First-principles data

## K2SnTeO6 (space group R3)
RPA@r2SCAN results
formation energy per atom: -1.73 eV atom⁻¹

## LiNbO3-type magnesium metatitanate, -1.5% uniaxial strain parallel to [0001]
GGA-PBEsol results
volume per atom: 10.1 A^3/atom
observed: unstrained MgTiO3 (R-3): volume = 10.25 Å³/atom (diffraction)

## cubic Mo3Bi (space group Pm-3n, no. 223)
r2SCAN+rVV10 results
formation energy per atom: 0.51 eV atom⁻¹

## MoPt2-type VPt2, biaxial ε∥ = +1%, (001) plane
WC results
DOS near EF (about ±0.2 eV): 0.726 states/eV per atom
average Fermi velocity: 4.427 10⁵ m/s

## orthorhombic Bi2TeO6 (space group Ccce, no. 68)
r2SCAN+D3(BJ)-ATM results
ε∞ (isotropic average): 5.465
long-wavelength index of refraction (isotropic average): 2.338

## tetragonal BeCdO2 (space group I-42d, no. 122), at 6 GPa
GGA-PBEsol results
volume per atom: 10.0 A^3/atom

## cubic RbLiO (space group F-43m, no. 216)
r²SCAN results
electron effective mass m*: 0.43 mₑ

## cubic YCuPdIn (space group F-43m, no. 216), same cell size and shape as YPtPdIn
GGA-PBEsol results
DOS near EF (about ±0.2 eV): 0.588 states/eV per atom
average Fermi velocity: 5.575 10⁵ m/s
directionally averaged bare plasma frequency: 5.224 eV
ρ × λ (directional average): 11.05 10⁻¹⁶ Ω m²

## cubic PdIn (space group Pm-3m, no. 221), biaxial ε∥ = -1%, (111) plane
TM results
volume per atom: 17.0 A^3/atom

## rhombohedral ZnInF6 (space group R-3, no. 148)
GGA-PBEsol results
lowest zone-centre optic mode frequency (negative when imaginary): 95.02 cm⁻¹

## hexagonal Mg4Pd2GaAl (space group P-6m2, no. 187)
r2SCAN-L results
remark: doubtful: it includes the strain energy of another functional's geometry
formation energy per atom: -0.46 eV atom⁻¹

## monoclinic Ga2SeTeS (space group Cc, no. 9)
PET-OMat-S (machine-learned potential) results
volume per atom: 27.4 A^3/atom

## rhombohedral AgCuAl4 (space group R-3m, no. 166)
r²SCAN results
volume per atom: 17.1 A^3/atom

## monoclinic CoAlSi (space group P2_1/m, no. 11)
HSE results
remark: doubtful: it includes the strain energy of another functional's geometry
formation energy per atom: -0.28 eV atom⁻¹

## CoPdNi2N (space group P4/mmm)
MS0 results
remark: not the ground state
DOS near EF (about ±0.4 eV): 0.626 states/eV per atom
spin polarization near EF: -18.17 %
largest local magnetic moment (spin contribution): 1.731 μ_B

## triclinic Mg4Cd2Te3S3 (space group P1, no. 1)
r²SCAN results
electron effective mass m*: 0.22 mₑ